DFT results

r2SCAN+rVV10 gives gamma-TaON an average volume per atom of 13 Å³ per atom. When it is measured, the volume is 13.51 Å³/atom (diffraction). r²SCAN gives Sr2Sb2O7 [Imma] a volumetric mass density of 5.86 g/cm³, an energy relative to competing phases of -51 meV per atom and a cohesive energy of 4.90 eV atom⁻¹. r²SCAN predicts that Na$_{2}$N$_{2}$F [#166] has an electron-phonon resistivity at 300 K of 51 μΩ-cm. Boltzmann equation in r2SCAN gives Mo$_{2}$O$_{3}$ [#167] (remark: without scattering by electrons) a ratio of largest to smallest principal lattice thermal conductivity at 300 K from the phonon Boltzmann equation at the r²SCAN level of 1.41, a lowest directional κ$_{L}$ at 300 K (r2SCAN) of 34.46 W/m·K and a mean κ$_{lat}$ at T = 300 K obtained by solving the phonon Boltzmann equation with r2SCAN force constants of 39.13 W/m·K.